## Cu3V in P6_3/mmc, no. 194
DFT (r2SCAN) results
average volume per atom: 12 Å³ per atom

## tetragonal CHN, external pressure of 0.5 GPa
rVV10 results
average volume per atom: 12 Å³ per atom

## Cu3AgPd in C2/c, no. 15
MACE-MPA-0 (machine-learned potential) results
average volume per atom: 14 Å³ per atom

## In4P2AsSb in Pmm2
DFT-PBEsol results
average volume per atom: 28 Å³ per atom

## Zr3SiAs in Cmcm, no. 63
DFT-PBEsol results
average volume per atom: 20 Å³ per atom

## VWB4 in Pmmm, +2% uniaxial strain along [100]
DFT (r2SCAN) results
average volume per atom: 8 Å³ per atom

## AgLaCaSSe2 in Cmcm, no. 63
PET-MAD-S 1.6 (machine-learned potential) results
average volume per atom: 25 Å³ per atom

## scheelite-type zirconium silicate, under biaxial strain of +0.75% in the (110) plane
DFT (r2SCAN) results
average volume per atom: 10 Å³ per atom
expt.: unstrained ZrSiO4 (I41/a): volume 9.81 Å³/atom (diffraction)

## VNa2CsO4 in I-42m, no. 121
hybrid DFT (HSE06) results
average volume per atom: 17 Å³ per atom

## SnIn7Pt4Rh2 in Pm, no. 6, -0.8% uniaxial strain parallel to [100]
PET-MAD-S 1.6 (machine-learned potential) results
average volume per atom: 21 Å³ per atom

## Cd2SiTe4 in I-42m, no. 121
AM05 results
average volume per atom: 34 Å³ per atom

## MgZn3S3Te in P3m1
DFT-PBEsol results
average volume per atom: 22 Å³ per atom

## ordered Cd0.25Hg0.5Zn0.25Te in P-4m2, no. 115
PET-MAD-S 1.6+D3(BJ) (machine-learned potential) results
average volume per atom: 33 Å³ per atom

## β-Mn-type Al2Mo3C, under biaxial strain of +1.5% in the (110) plane
DFT (r2SCAN) results
average volume per atom: 14 Å³ per atom

## La3LuSc2O9 in P3m1, -3% biaxial strain in the (0001) plane
SevenNet-0 (machine-learned potential) results
average volume per atom: 14 Å³ per atom

## Au8Ag3 in C2/m, -3% biaxial strain in the (001) plane
DFT (r2SCAN) results
average volume per atom: 17 Å³ per atom

## Ga5IrU in P4/mmm, no. 123, +0.5% uniaxial strain parallel to [100]
DFT-PBEsol results
average volume per atom: 17 Å³ per atom
expt.: unstrained Ga5IrU (P4/mmm): volume 17.96 Å³/atom (diffraction)

## ordered CuBS1.5Se0.5 in P1, no. 1
PET-OMAD-S (machine-learned potential) results
average volume per atom: 14 Å³ per atom

## VHf2S2Se4 in P-3m1, no. 164, +1.6% uniaxial strain parallel to [0001]
r²SCAN+rVV10 results
average volume per atom: 23 Å³ per atom

## FeLa3O6 in Cmc2_1, no. 36, spin polarisation off
DFT-PBEsol results
average volume per atom: 15 Å³ per atom

## NbCuO3 in R-3, no. 148
DFT-PBEsol results
average volume per atom: 11 Å³ per atom
expt.: NbCuO3 (C2/m): volume 13.54 Å³/atom (diffraction)

## α-MnMoO4-type chromium vanadate in C2/m, no. 12
DFT (r2SCAN) results
average volume per atom: 12 Å³ per atom
expt.: volume 11.66 Å³/atom (293 K, diffraction)

## Zn2CdSeTe2 in P3m1, no. 156, +1.5% uniaxial strain parallel to [11-20]
DFT (r2SCAN) results
average volume per atom: 29 Å³ per atom

## Au2Ni3Ti in Cmmm, no. 65
PET-OMat-S (machine-learned potential) results
average volume per atom: 14 Å³ per atom

## HgPbSrO2Cl2 in Cm, no. 8
MACE-MPA-0 (machine-learned potential) results
average volume per atom: 23 Å³ per atom

## AlSnMg6 in P4/mmm, no. 123
DFT (r2SCAN) results
average volume per atom: 21 Å³ per atom

## Ir3PtZr2Si4 in P-4m2, no. 115
vdW-DF2 results
average volume per atom: 17 Å³ per atom

## Ga2TeSe in P-6m2
HSE06+D3 results
average volume per atom: 28 Å³ per atom

## Sc3La3P2As3Sb in Cm, no. 8
PET-MAD-S 1.6 (machine-learned potential) results
average volume per atom: 25 Å³ per atom

## In2Pd2AgNi in P3m1, no. 156, under biaxial strain of +1% in the (11-20) plane
DFT-PBEsol results
average volume per atom: 16 Å³ per atom

## RuCa4O6 in R-3c, no. 167
MACE-MPA-0 (machine-learned potential) results
average volume per atom: 13 Å³ per atom

## KNbO3 in Pm-3m
hybrid DFT (HSE06) results
average volume per atom: 13 Å³ per atom
expt.: KNbO3 (P4mm): volume 12.98 Å³/atom (diffraction)